trigonal Ga₂Al₄P₃As₃ (#156), silicon replacing gallium (Si_{Ga}) (site 1 of 2), sublattice concentration 1/8 by DFT-LDA (remark: doubtful) => theoretical widest gap near the Fermi level 0.620 eV
monoclinic Pb₄SnS₅ (#12), neutral missing lead atom (v_{Pb}) (site 1 of 2), 30 atoms/cell by SCAN+rVV10 => theoretical widest gap near the Fermi level 0.604 eV, theoretical gap between filled and empty levels 0.604 eV [experiment: undoped Pb0.8Sn0.2S (alloy, Pnma): band gap = 1.22 eV (295 K, diffuse reflectance)]
tetragonal K₂BeGeTe₄ (#82), neutral missing tellurium atom (v_{Te}), 32 atoms/cell by DFT (PBEsol) => theoretical widest gap near the Fermi level 0.811 eV, theoretical gap between filled and empty levels 0.811 eV
paraelectric antimony sulfoiodide (#62), phosphorus replacing antimony (P_{Sb}), sublattice concentration 1/8 by DD-r2SCANH => theoretical widest gap near the Fermi level 2.399 eV, theoretical gap between filled and empty levels 2.399 eV [experiment: undoped SbSI (paraelectric orthorhombic Pnma): band gap = 1.89 eV (single crystal, 300 K, optical absorption spectroscopy)]
tetragonal Tl₅HgNb₂S₈ (#119), two widely spaced dopants by r2SCANh => theoretical widest gap near the Fermi level 1.562 eV, theoretical gap between filled and empty levels 1.562 eV
BiSb₃S₃Te₃, 2D sheet by MS0 => theoretical widest gap near the Fermi level 0.663 eV, theoretical gap between filled and empty levels 0.663 eV
hexagonal Sr₇H₁₂Cl₂ (#174), potassium replacing strontium (K_{Sr}) (3-fold site), sublattice concentration 1/14 by DFT-LDA => theoretical widest gap near the Fermi level 3.616 eV, theoretical gap between filled and empty levels 0.000 eV
triclinic CuWO4 (P-1), Cd substituting for W, 1 in 4 by HSE06 hybrid DFT (remark: not the ground state) => theoretical widest gap near the Fermi level 1.434 eV, theoretical gap between filled and empty levels 1.398 eV, net spin moment of the cell 2 μB, largest spin moment on one atom 1.038 μB [experiment: undoped CuWO4 (triclinic, wolframite-related, P-1): band gap = 2.3 eV (300 K, optical absorption)]
rhombohedral ThOI₂ (#160) by r2SCAN+D3(BJ) => theoretical widest gap near the Fermi level 1.863 eV, theoretical gap between filled and empty levels 1.863 eV
trigonal In₆TeS₃Se₂ (#156), arsenic replacing sulfur (As_{S}) (site 2 of 3), sublattice concentration 1/9 by r2SCAN+D3(BJ) => theoretical widest gap near the Fermi level 0.581 eV, theoretical gap between filled and empty levels 0.000 eV
monoclinic Ta₂SnO₆ (#15) by HSE06 hybrid DFT => theoretical widest gap near the Fermi level 3.067 eV, theoretical gap between filled and empty levels 3.067 eV
Nb₂AgF₁₂, bromine replacing fluorine (Br_{F}) (site 3 of 6) in a sheet, sublattice concentration 1/24 by HSE06 hybrid DFT => theoretical widest gap near the Fermi level 3.564 eV, theoretical gap between filled and empty levels 1.294 eV
BaAg2SiSTe3 (P1), neutral Ag vacancy (site 2 of 2), 32-atom cell by HSE06 hybrid DFT => theoretical widest gap near the Fermi level 1.171 eV, theoretical gap between filled and empty levels 0.000 eV
tetragonal strontium titanate (#140), gold replacing titanium (Au_{Ti}), sublattice concentration 1/8 by WC => theoretical widest gap near the Fermi level 0.429 eV, theoretical gap between filled and empty levels 0.000 eV [experiment: undoped SrTiO3 (perovskite, I4/mcm): band gap = 3.26 eV (single crystal, 3 K, optical absorption)]
tetragonal Mg₂Cd₃HgTe₆ (#115), bismuth replacing magnesium (Bi_{Mg}), sublattice concentration 1/8 by HSE06 hybrid DFT => theoretical widest gap near the Fermi level 1.186 eV, theoretical gap between filled and empty levels 0.000 eV
VPO4F (C2/c) by HISS (remark: doubtful) => theoretical widest gap near the Fermi level 3.987 eV
Pb4Sn3Te7 (P-1), neutral Te vacancy (next to 2 Pb and 4 Sn), 28-atom cell by TPSSh (remark: doubtful) => theoretical widest gap near the Fermi level 0.280 eV, theoretical gap between filled and empty levels 0.280 eV
rhombohedral ScCuOS (#166), chlorine replacing oxygen (Cl_{O}), sublattice concentration 1/8 by HSE06 hybrid DFT => theoretical widest gap near the Fermi level 1.446 eV, theoretical gap between filled and empty levels 1.446 eV, net spin moment of the cell 1 μB, largest spin moment on one atom 0.189 μB
triclinic Mg₂VI₆ (#2), chlorine replacing iodine (Cl_{I}) (next to 3 Mg), sublattice concentration 1/24 by HSE06+D3(BJ) => theoretical widest gap near the Fermi level 3.683 eV, theoretical gap between filled and empty levels 3.683 eV, net spin moment of the cell 12 μB, largest spin moment on one atom 2.792 μB
Re2SeTe3 (P-1) by rVV10 => theoretical widest gap near the Fermi level 0.398 eV, theoretical gap between filled and empty levels 0.398 eV
rhombohedral Cs₂K₂ZnSb₂ (#166), neutral missing antimony atom (v_{Sb}), 28 atoms/cell by DFT (PBEsol) (remark: doubtful: the moment doesn't fit the electron count, so bands are partly filled on this k-mesh) => theoretical widest gap near the Fermi level 0.693 eV, theoretical gap between filled and empty levels 0.000 eV
double perovskite Ca₂OsInO₆, neutral missing calcium atom (v_{Ca}), 40 atoms/cell by HSE06 hybrid DFT (remark: not the ground state; doubtful) => theoretical widest gap near the Fermi level 0.478 eV
tetragonal LiZn₂GaSe₄ (#121), tin replacing gallium (Sn_{Ga}), sublattice concentration 1/4 by PBE0 => theoretical widest gap near the Fermi level 1.480 eV, theoretical gap between filled and empty levels 0.000 eV
w-boron nitride (#186) by ωB97X => theoretical widest gap near the Fermi level 11.96 eV, theoretical gap between filled and empty levels 11.96 eV [experiment: BN (phase not stated): band gap = 6.4 eV (300 K, indirect)]
chalcopyrite ZnGeP2 (I-42d), Ag substituting for Ge, 1 in 8 by DFT (PBEsol) (remark: doubtful: the moment doesn't fit the electron count, so bands are partly filled on this k-mesh) => theoretical widest gap near the Fermi level 0.528 eV, theoretical gap between filled and empty levels 0.000 eV [experiment: undoped ZnGeP2 (chalcopyrite, I-42d): band gap = 2.2 eV (0 K, direct)]
cubic Rb₂PtH₆ (#225), cesium replacing rubidium (Cs_{Rb}), sublattice concentration 1/16 by DSH => theoretical widest gap near the Fermi level 6.679 eV, theoretical gap between filled and empty levels 6.679 eV
cubic Mg₄AlNbO₈ (#216), neutral missing aluminum atom (v_{Al}), 56 atoms/cell by r2SCAN+rVV10 => theoretical widest gap near the Fermi level 2.722 eV, theoretical gap between filled and empty levels 0.569 eV
monoclinic RbFeS₂ (#12), tellurium replacing sulfur (Te_{S}) (2-fold site), sublattice concentration 1/20 by GW (G0W0@r2SCAN) => theoretical widest gap near the Fermi level 2.767 eV, theoretical gap between filled and empty levels 2.767 eV
monoclinic barium orthotitanate, rubidium replacing barium (Rb_{Ba}) (6-fold site), sublattice concentration 1/8 by vdW-DF-cx => theoretical widest gap near the Fermi level 4.103 eV, theoretical gap between filled and empty levels 0.150 eV
orthorhombic InGa₄As₂Sb₃ (#22) by HSE06 hybrid DFT => theoretical widest gap near the Fermi level 0.418 eV, theoretical gap between filled and empty levels 0.418 eV
orthorhombic Cu₂CdSiSe₄ (#31), oxygen replacing selenium (O_{Se}) (site 2 of 3), sublattice concentration 1/16 by HSE06 hybrid DFT => theoretical widest gap near the Fermi level 1.571 eV, theoretical gap between filled and empty levels 1.571 eV
tetradymite-type Sb2SeTe2 (R-3m), Au substituting for Sb, 1 in 14 by HSE06 hybrid DFT => theoretical widest gap near the Fermi level 0.439 eV [experiment: undoped Sb2SeTe2 (R-3m): band gap = 0.34 eV (296 K, optical transmission)]